Cs<sub>3</sub>Li<sub>2</sub>I<sub>5</sub> (Imm2, orthorhombic)
functional: r²SCAN
lowest optical phonon at the zone centre (negative if imaginary): 25.65 cm⁻¹
mean electronic relative permittivity: 3.076
long-wavelength refractive index (mean over directions): 1.754

γ-TiCu, under biaxial strain of -1.2% in the (100) plane
functional: r²SCAN
remark: without LO-TO splitting
highest zone-center phonon: 318 cm⁻¹

MnPb<sub>2</sub> (I4/mcm, tetragonal)
functional: rev-vdW-DF2
remark: not the ground state
volume: 23.1 Å³ per atom

Ta<sub>2</sub>Se (P4/nmm, tetragonal), -1.6% [110] uniaxial strain
functional: r2SCAN+D3(BJ)
lattice constant a: 3.343 Å
lattice constant c: 9.967 Å
density: 13.15 g/cm³
mean distance to the nearest neighbour: 2.690 Å
shortest distance from Ta to its first shell of neighbours: 2.637 Å
longest distance from Ta to its first shell of neighbours: 3.343 Å
experiment: unstrained Ta2Se (P4/nmm): a = 3.375, c = 9.832 Å (diffraction)

MgPd5P (P4/mmm)
functional: HSE06
density of states within about 0.2 eV of the Fermi level: 0.192 states/eV per atom

NbTi<sub>2</sub>Se<sub>6</sub> (R-3, rhombohedral)
functional: rVV10
lowest optical phonon at the zone centre (negative if imaginary): 83.23 cm⁻¹

Mg<sub>3</sub>Hg<sub>2</sub>Se<sub>3</sub>Te<sub>2</sub> (Cm, monoclinic)
functional: r²SCAN
hole mass (harmonic mean over directions): 0.454 m_e
shear modulus (Hill average): 15.05 GPa
Young's modulus (Hill average): 40.55 GPa
Poisson's ratio (Hill average): 0.347
longitudinal speed of sound in a polycrystal: 3.467 km/s

PdO<sub>2</sub> (P6<sub>3</sub>mc, hexagonal), under biaxial strain of +1% in the (0001) plane
functional: rev-vdW-DF2
volume: 11.6 Å³ per atom